Calculated properties

PBEsol gives RuTaO4 [I41md, No. 109] (remark: doubtful) a B_0 of 262 GPa.
HSE06 gives Mo2W5 [R-3m, No. 166] (remark: doubtful: it includes the strain energy of another functional's geometry) a formation energy per atom of 0.00 eV/atom.
r2SCAN-L gives AuIn2 [Fm-3m, No. 225] a cell volume per atom of 24.7 Å3/atom. Experimentally, AuIn2 (Fm-3m) has a volume of 22.91 Å³/atom (diffraction).
N12 gives As2O2Se [I4/mmm, No. 139] (remark: without LO-TO splitting) a highest-frequency Γ mode without LO–TO splitting of 441 cm-1.
MACE-MPA-0 (machine-learned potential) predicts that Mo2Al [P-3m1] has a highest Gamma-point phonon wavenumber of the calculated cell of 285.6 cm-1.
PET-OMat-S (machine-learned potential) gives Rb2AuCl [P4/mmm, No. 123] an elastic modulus C44 of 5.83 GPa, a Poisson's ratio (Voigt–Reuss–Hill average) of 0.263, a longitudinal sound speed in the polycrystalline material of 2.242 km/s, a shear sound speed (polycrystalline) of 1.271 km/s and a Debye temperature (elastic) of 129.2 K.
r2SCAN predicts that Pd2InTi [P4/mmm] has a cell volume per atom of 16.7 Å3/atom.
HSE06 gives YSc2InN4 [Pmmm] (+1.5% biaxial strain in the (010) plane) a theoretical electronic band gap of 1.75 eV.
OFR2 predicts that Co2TaSi2 [I4/mmm] has a formation energy per atom of -0.48 eV/atom.
PBEsol+SOC gives TiCr3N4 [Pm-3m, No. 221] (remark: not the ground state) an average DOS within approximately ±0.4 eV of the Fermi level of 0.649 states/eV per atom, a largest on-site spin moment of 2.481 μB and a maximum absolute local orbital moment of 0.034 μB.
r2SCAN predicts that Ruddlesden–Popper Cs2PbCl2I2 has a formation energy per atom of -1.74 eV/atom.
PBEsol predicts that orthorhombic AgCNS (-2% biaxial strain in the (001) plane) (remark: without LO-TO splitting) has a highest-frequency Γ mode without LO–TO splitting of 2142 cm-1. When unstrained AgCNS (C2/c) is measured, the highest zone-centre phonon is 2150 cm⁻¹ (powder, Raman).
SCAN+rVV10 predicts that MgSiO3 post-perovskite (-1% uniaxial strain along [010]) has a strain energy of 1.171 meV/atom and a uniaxial tensile stress (negative in compression) of -4.263 GPa.
r2SCAN predicts that CsLuSTe [R3m, No. 160] (on the lattice of CsLaSTe) (remark: without LO-TO splitting) has a highest-frequency Γ mode without LO–TO splitting of 189 cm-1.
PBEsol predicts that Ga6P3As2Sb [P-4m2, No. 115] has a cell volume per atom of 22.2 Å3/atom.
HSE06+D3(BJ) predicts that 1T-HfSe2 [P-3m1] (+0.75% biaxial strain in the (0001) plane) has a theoretical electronic band gap of 1.21 eV. When unstrained HfSe2 (P-3m1) is measured, the band gap is 1.1 eV.